Rb2CuAgZn2Se4 (C2/m, monoclinic), -2.4% [100] uniaxial strain by MACE-MPA-0+D3(BJ) (machine-learned potential) -> volume per atom 26.1 Å^3/atom
RbLi2VO4 (I-42m, tetragonal) by r2SCAN meta-GGA -> enthalpy of formation -2.40 eV atom⁻¹
hexagonal LiO (P6_3/mmc, hexagonal), -0.5% [11-20] uniaxial strain by DFT (PBEsol) (remark: doubtful) -> c-axis phonon thermal conductivity κ_ph at T = 300 K 4.984 W m-1 K-1
CaB2Se4 (Cccm, orthorhombic) by r²SCAN+rVV10 -> electron effective mass 0.47 m0
CaSiP2O8 (C2/m, monoclinic) by DFT (PBEsol) -> lowest zone-centre optic mode frequency (negative when imaginary) 23.42 cm-1, ⟨ε_∞⟩ 2.939, mean long-wavelength refractive index 1.714
Ti3PdAg2 (P4/mmm) by PET-OMat-S (machine-learned potential) (remark: without LO-TO splitting) -> highest Γ-point phonon frequency 220 cm-1
B2NP (P-4m2), +1.6% biaxial strain in the (001) plane by HSE06@PBE -> calculated E_g^dir 1.298 eV
Zr2AlN (R3m, rhombohedral), constrained to the Zr2GaN lattice by DFT (PBEsol) -> average DOS within approximately ±0.2 eV of the Fermi level 0.403 states/eV per atom, ⟨v_F⟩ 4.445 10⁵ m/s, direction-averaged Drude plasma frequency 3.861 eV, in-plane Drude plasma frequency 4.242 eV, c-axis unscreened plasma energy 2.956 eV, directionally averaged resistivity–mean free path product 16.47 10⁻¹⁶ Ω m²
ZnNbF6 (P312, trigonal) by DFT (PBEsol) -> volume per atom 12.9 Å^3/atom
BaLu2Ag3 (P4/mmm) by HSE06 hybrid DFT -> enthalpy of formation -0.25 eV atom⁻¹
NbBS (R-3m, rhombohedral), constrained to the NbBSe lattice by r²SCAN+D3(BJ) (remark: without LO-TO splitting) -> highest Γ-point phonon frequency 658 cm-1
SrTl (Pm-3m, cubic) by SCAN -> volume per atom 32.7 Å^3/atom [observed: volume 32.58 Å³/atom (diffraction)]
Ta8AlGaGe2 (P422) by DFT-LDA -> average DOS within approximately ±0.4 eV of the Fermi level 0.614 states/eV per atom
Ag2POF5 (Imm2, orthorhombic) by PBEsol+U (remark: doubtful: it relaxed to a cell whose proportions differ from the given one's by over 8%) -> volume per atom 15.3 Å^3/atom
RbTlPb2Cl6 (R3) by PET-OMAD-S (machine-learned potential) (remark: without LO-TO splitting) -> highest Γ-point phonon frequency 237 cm-1
chalcopyrite CuBSe2 (I-42d), -4.5% uniaxial strain along [001] by CAM-B3LYP -> volume per atom 17.0 Å^3/atom